Computed values

Calculations on Ti3SiC(0 0 1) surface (Pnma, No. 62) (11.8 Å film) with r²SCAN yield a mean distance to the nearest neighbour of 2.185 Å, a distance between the film's outermost nuclei of 10.68 Å and a shortest distance between two atoms of 2.023 Å. Calculations on Ba2MgPd4In3 (C222, No. 21) with HSE06 yield a density of states within about 0.4 eV of the Fermi level of 0.444 states/eV per atom. Calculations on a neutral Ge-on-Sn antisite in SnGe6Si (Amm2) (32-atom cell) with LAK yield a computed gap between filled and empty levels of 0.000 eV. Calculations on lead incorporated on the aluminum sublattice (site 4 of 4) in Ta2NbAl9 (I4/mmm, No. 139) (1 in 36) with vdW-DF yield a density of states within about 0.4 eV of the Fermi level of 0.184 states/eV per atom. With MACE-MPA-0 (machine-learned potential), we obtain for Ti4AlSb (C2/m, No. 12) a formation energy of -0.34 eV per atom. Calculations on Hf5In (P4/mmm, No. 123) with PET-OMat-S (machine-learned potential) yield a shear modulus (Hill average) of 34.73 GPa, a Young's modulus (Hill average) of 92.10 GPa, an elastic constant C11 of 154.6 GPa, an elastic constant C12 of 36.16 GPa, an elastic constant C13 of 78.86 GPa and an elastic constant C33 of 99.44 GPa. Calculations on Hf3Te (I-4) with PBEsol yield a volume of 21.4 Å³ per atom. With PBEsol, we obtain for titanium incorporated on the zirconium sublattice in Y3ZrO (R-3m, No. 166) (1 in 7) a substitution energy of 0.28 eV. With r²SCAN, we obtain for the (110) surface of RuNi4Ga5 (P4/mmm) (8.3 Å film) a work function of 4.82 eV. With PBEsol, we obtain for Cd2ZnTe3(0 1 0) surface (Cc, No. 9) (20.2 Å film) a surface energy of 0.29 J/m². Calculations on MoCo8(1 1 0) surface (I4/mmm, No. 139) (15.8 Å film) with PBEsol yield a surface energy of 3.01 J/m². Calculations on LaCoIn5 (P4/mmm) with r²SCAN yield a lattice constant a of 4.634 Å and a lattice constant c of 7.637 Å. In experiments on it, a = 4.639, c = 7.615 Å. With PBEsol, we obtain for a neutral gallium self-interstitial in In5GaN4As2 (Cm, No. 8) (24-atom cell) (remark: doubtful: it relaxed to a cell whose proportions differ from the given one's by over 8%) a density of states within about 0.4 eV of the Fermi level of 0.128 states/eV per atom. With r²SCAN, we obtain for Ba3OsRu2Rh3P6 (F222, No. 22) a mean distance from Os to its 4 nearest neighbours of 2.323 Å. Calculations on MgZn4Se4Te(0 1 0) surface (Imm2, No. 44) (8.2 Å film) with SG4 yield a computed band gap of 1.67 eV. With HSE06, we obtain for gold incorporated on the mercury sublattice (site 2 of 2) in CuHg2AlS4 (I-4, No. 82) (1 in 10) a computed widest gap near the Fermi level of 0.792 eV, a computed gap between filled and empty levels of 0.344 eV, a net spin moment of the cell of 1 μB and a largest spin moment on one atom of 0.233 μB. With HSE06, we obtain for a neutral oxygen-site vacancy (site 2 of 5) in HfZrO4 (I4_1md, No. 109) (48-atom cell) a computed widest gap near the Fermi level of 3.333 eV and a computed gap between filled and empty levels of 2.047 eV. With PBEsol, we obtain for Fr3Bi(1 1 0) surface (Fm-3m, No. 225) (13.3 Å film) a surface energy of 0.13 J/m². Calculations on MgZn7O8 (R3m, No. 160) with HSE06 yield a computed widest gap near the Fermi level of 2.562 eV and a computed gap between filled and empty levels of 2.562 eV. Calculations on LaRhNiSnSb(1 0 0) surface (P4/nmm, No. 129) (4.4 Å film) with r2SCAN+rVV10 yield a density of states within about 0.2 eV of the Fermi level of 0.602 states/eV per atom. With PBEsol+DMFT, we obtain for VNbMo2O10 (P4mm, No. 99) a largest lasting moment of a d shell in the paramagnet of 0.632 μB and a largest instantaneous moment of a d shell of 1.593 μB. With rVV10, we obtain for Ge14Sb2Se19 (P1, No. 1) (close pair) a density of states within about 0.4 eV of the Fermi level of 0.371 states/eV per atom. With r²SCAN, we obtain for Ca3Pt7Cu2 (C2/m, No. 12) a lattice constant a of 9.324 Å, a lattice constant b of 5.383 Å and a lattice constant c of 9.052 Å. Calculations on a neutral phosphorus-site vacancy (site 1 of 6) in InAl3B2P6 (P1, No. 1) (24-atom cell, from the pure elements) with r2SCAN+rVV10 yield a formation energy of 3.86 eV. Calculations on iridium incorporated on the cobalt sublattice in MoRu10Co (R-3, No. 148) (1 in 4) with HSE06 yield a density of states within about 0.4 eV of the Fermi level of 0.802 states/eV per atom. Calculations on bromine incorporated on the fluorine sublattice (2-fold site) in FeAg3F7 (Cmmm, No. 65) (3.57% Br) with HSE06 (remark: not the ground state; doubtful: the cell isn't fully relaxed) yield a density of states within about 0.4 eV of the Fermi level of 0.010 states/eV per atom, a net spin moment of the cell of 16 μB and a largest spin moment on one atom of 4.247 μB. With PBEsol+D3(BJ), we obtain for Au (R-3m, No. 166) a density of states within about 0.2 eV of the Fermi level of 0.299 states/eV per atom and a mean Fermi velocity of 12.60 10⁵ m/s. Calculations on Ga2NP (P1, No. 1) with r²SCAN yield an electron effective mass of 0.14 electron masses. Calculations on Sb substituting for Pb in Na2Pb2S3 (P-1) (1 in 10) with r2SCAN+SOC (remark: doubtful: it includes the strain energy of another functional's geometry) yield a substitution energy of 1.24 eV. Calculations on Ag5Se (P-62m, No. 189) with r²SCAN yield a lattice constant a of 5.123 Å and a lattice constant c of 4.771 Å. Calculations on Sc3Ag2Ga4(0 0 1) surface (C2/m, No. 12) (21.8 Å film) with HISS yield a computed band gap of 0.00 eV. With HSE06, we obtain for a neutral lanthanum-site vacancy (next to 10 La and 2 Mg) in MgLa7 (Fm-3m, No. 225) (32-atom cell, Mg-rich) (remark: doubtful: it includes the strain energy of another functional's geometry) a formation energy of 1.54 eV.